Simulation summary

Formula & Symmetry & System & observed & Functional & Remark & ω_max(Γ) [1/cm] \\
\hline
LiKSe & #129 & at a pressure of 4.5 GPa & - & PBEsol & without LO-TO splitting & 417 \\
ZrGeO4 & #109 & - & ZrGeO4 (I41/a): highest zone-centre phonon = 802 cm⁻¹ (powder, Raman spectroscopy) & r2SCAN & without LO-TO splitting & 830 \\
CuAg2Mo2 & #107 & uniaxial [001] strain of +2.4% & - & r2SCAN & without LO-TO splitting & 213 \\
TbNaO2 & #141 & (001)-plane biaxial strain: +1% & - & PET-OMat-S (machine-learned potential) & without LO-TO splitting & 410 \\
Al6As5Sb & P3m1 & +3% biaxial strain in the (0001) plane & - & r2SCAN & without LO-TO splitting & 378 \\
wurtzite ZnO & P63mc & - & highest zone-centre phonon = 551.7 cm⁻¹ (single crystal, 10 K, inelastic neutron scattering) & PBEsol & without LO-TO splitting & 530 \\
HgCdS2 & #156 & - & - & PBEsol & without LO-TO splitting & 291 \\
Ga4Sr2BaO9 & #155 & - & - & PBEsol & without LO-TO splitting & 714 \\
SnPbSSe & #25 & - & - & PBEsol & without LO-TO splitting & 138 \\
AlBAs2 & #115 & (001)-plane biaxial strain: +0.5% & - & r2SCAN & without LO-TO splitting & 608 \\
Hf2Mg3 & #166 & - & - & HSE06 & without LO-TO splitting & 242 \\
Al3Ti & #47 & - & - & BEEF-vdW & without LO-TO splitting & 333 \\